First-principles data

We ran DFT (r2SCAN) on tetragonal Fe3RhN [P4/mmm, No. 123] and found that its E_form is -0.04 eV atom⁻¹.
When triclinic CuMnF6 [P-1, No. 2] is calculated with DFT (PBE), the E_form is -2.02 eV atom⁻¹.
We ran r2SCAN+rVV10 on orthorhombic Na3WO3N [Pmn21, No. 31] and found that its E_form is -1.79 eV atom⁻¹. Experimentally, it has a formation enthalpy of -1360 kJ/mol, or -1.76 eV/atom (high-temperature calorimetry).
We ran DFT (r2SCAN) on orthorhombic CuF4 [Fdd2, No. 43] and found that its E_form is -1.17 eV atom⁻¹.